| formula | symmetry | case | method | remark | result | experimental value |
|---|---|---|---|---|---|---|
| CsCuS4 | P212121 | - | r2SCAN meta-GGA | - | volume 26.8 Å³/atom | volume 25.62 Å³/atom (diffraction) |
| Mo2Sn30Ge15Si15Bi2 | P1, triclinic | - | HSE06 hybrid DFT | - | calculated band gap 0.20 eV | - |
| Ta8SbSe | Pmma, orthorhombic | - | r2SCAN meta-GGA | - | formation energy -0.19 eV/atom | - |
| NiPt6Al | Fm-3m, cubic | (111) slab | RPBE | - | adsorption energy of H by RPBE -0.36 eV; adsorption energy of OH by RPBE 0.12 eV; adsorption energy of H less that of OH by RPBE -0.48 eV | - |
| HfSnS4 | P2/m, monoclinic | - | HSE06+D3 | - | formation energy -1.08 eV/atom | - |
| In8CAs7S31F | P1, triclinic | (111) slab | r2SCAN+rVV10 | - | surface energy 0.43 J/m2 | - |
| Cu3AsS4 | P-43m, cubic | - | r2SCAN meta-GGA | - | formation energy -0.27 eV/atom | Cu3AsS4 (Pmn21): formation enthalpy -0.2231 eV/atom (powder, 298 K, EMF) |
| Pd7Al12 | Cm | - | r2SCAN meta-GGA | - | density 5.69 g/cm³; energy above competing phases 38 meV/atom; cohesive energy 4.49 eV/atom; states at Fermi level 0.25 per eV per atom | - |
| AgCdBr3 | R-3, rhombohedral | (10-14) slab | r2SCAN meta-GGA | perhaps lowered by a distortion | surface energy 0.13 J/m2 | - |
| Ni2SiP | Pbca, orthorhombic | (010) slab, slab: large | BEEF-vdW, on RPBE's structures | - | adsorption energy of H by BEEF-vdW -0.31 eV; adsorption energy of S by BEEF-vdW -0.42 eV; adsorption energy of H less that of S by BEEF-vdW 0.11 eV | - |
| LaYCoAlO6 | Pc, monoclinic | - | r2SCAN meta-GGA | - | shear modulus 111 GPa; Young's modulus 282 GPa | - |
| Co28Ni | I-43m | (100) surface | r2SCAN meta-GGA | on (100), next to Co | energy of H2S's fragments side by side in r2SCAN -2.04 eV | - |
| AgPdO2 | Pmmm | (101) surface | RPBE | - | adsorption energy of COOH by RPBE -1.18 eV | - |
| ZnCrF7 | Imma | - | HSE06 hybrid DFT | - | calculated band gap 2.08 eV | - |
| Sc2Os | Fd-3m, cubic | - | r2SCAN meta-GGA | the magnetic order is undecided | largest atomic moment 0.06 μB; magnetisation 0.04 T; size of the spin polarisation at Fermi level 17 % | - |
| Ca6TiO8 | Fm-3m, cubic | (311) slab | r2SCAN meta-GGA | - | surface energy 1.38 J/m2 | - |
| HfWO4 | P2_1/c, monoclinic | - | SCAN | - | volume 11.5 Å³/atom | - |
| W3Zn5Al10 | P321, trigonal | - | r2SCAN+rVV10 | - | bulk modulus 127 GPa | - |
| MoBe2 | Fd-3m, cubic | (111) slab | r2SCAN meta-GGA | - | surface energy 3.06 J/m2 | - |
| CuTi8Sn7F48 | P4/mmm | - | HSE06 hybrid DFT | - | calculated band gap with spin-orbit coupling 1.26 eV | - |
| Sm2Ni2Si2I | P-4m2, tetragonal | - | DFT (PBEsol) | - | energy to lift an f electron into the empty bands, in the Hubbard-I limit 5.7 eV | - |
| MnPdGe | P-62m, hexagonal | - | r2SCAN meta-GGA | - | formation energy -0.39 eV/atom | - |
| Li13AlSi2Te4 | P-4m2 | - | HSE06 hybrid DFT | - | calculated band gap 0.86 eV | - |
| FeCo2B | Pnma | - | r2SCAN meta-GGA | - | largest atomic moment 2.79 μB; magnetisation 1.70 T; size of the spin polarisation at Fermi level 55 % | - |
| GaTiTeSeSCl | P-3m1, trigonal | - | r2SCAN+D4 | - | density 4.31 g/cm³ | - |
| Mg3Ti4N4 | P-3m1, trigonal | (0001) slab | r2SCAN meta-GGA | on (0001), next to Mg | energy of H2O's fragments side by side in r2SCAN -2.69 eV | - |
| Ru3GeSi2 | Pmma, orthorhombic | - | r2SCAN meta-GGA | - | volume 12.8 Å³/atom | - |
| CsScSeS | R3m | - | r2SCAN+rVV10 | - | density 4.43 g/cm³; energy above competing phases 9 meV/atom; cohesive energy 4.62 eV/atom | - |
| Nd6Mg3GeSe14 | P3, trigonal | (02-21) slab | r2SCAN meta-GGA | - | surface energy 0.60 J/m2 | - |
| ZnInAlTiN4 | Pc | Ni on Ti's site | r2SCAN, against HSE06's band edges | - | defect's donor level, below the conduction-band bottom 2.68 eV; defect's acceptor level, above the valence-band top 1.43 eV; depth of Ni's deepest level 1.43 eV | - |
| RbSc15O4 | P-6m2, hexagonal | - | r2SCAN meta-GGA | the magnetic order is undecided | largest atomic moment 0.49 μB; magnetisation 0.23 T; size of the spin polarisation at Fermi level 7 %; lead of parallel spins over the best other order 0.0 meV per magnetic atom | - |
| Ag23CdCAs7S32 | P1, triclinic | - | r2SCANh | - | volume 22.1 Å³/atom | - |